Calculated properties

Formula	Space group	Case	Functional	Result	lab value
trilithium tantalate (Li3TaO4)	C2/m	-2% equibiaxial strain in (001)	r²SCAN	ε(0) 25.6	-
NiAu2Sn2 intermetallic	P-6m2	-	PBEsol	stiffness matrix element C33 210.6 GPa; stiffness matrix element C44 20.79 GPa; Poisson's ratio from the Hill-averaged bulk and shear moduli 0.385; longitudinal wave speed cL in a polycrystal 3.567 km/s; transverse sound velocity vt of the polycrystalline aggregate 1.542 km/s; θD^el 195.0 K	-
AuGaSe2	P42/m	-	PBEsol	θD^el 103.0 K	-
Hf4GeC2S	P-6m2	-	PBEsol	incompressibility 174 GPa	-
L11 CuNi	R-3m	-	EAM (force field)	cell volume per atom 11.3 A^3/atom	-
Ba2CoGa	R3m	-	BEEF-vdW	formation enthalpy -0.10 eV/atom	-
aluminium monotelluride (AlTe)	R3m	at p = 1.5 GPa	B3LYP	theoretical minimum vertical band gap 2.981 eV	-
TlGeSbBr6	P312	-	PBEsol	softest optical mode frequency at q = 0 (negative if unstable) 14.92 cm^-1; average ε∞ 5.297; static refractive index n(0) averaged over directions 2.302	-
rock-salt scandium(III) nitride	-	-3% equibiaxial strain in (110)	PBEsol	mean density of states in a window of roughly ±0.2 eV centred on EF 0.037 states/eV per atom; E(ε) − E(0) 32.61 meV atom⁻¹; average in-plane stress (tensile positive) -16.33 GPa	-
In4AsSb3	R3m	-	PET-OMAD-S (machine-learned potential)	formation enthalpy -0.09 eV/atom	-
skippenite (Bi2Se2Te)	R-3m	at p = 1.5 GPa	r2SCAN+rVV10	cell volume per atom 29.8 A^3/atom	Bi2Se2Te (R-3m) at ambient pressure: volume 29.43 Å³/atom (diffraction)
Ca2N2F	C2/c	-	PBEsol	mean density of states in a window of roughly ±0.2 eV centred on EF 0.277 states/eV per atom; shear modulus (VRH average) 36.98 GPa; isotropic Young's modulus in the Voigt–Reuss–Hill (VRH) scheme 94.64 GPa; Poisson's ratio from the Hill-averaged bulk and shear moduli 0.280; longitudinal wave speed cL in a polycrystal 6.445 km/s; transverse sound velocity vt of the polycrystalline aggregate 3.564 km/s	-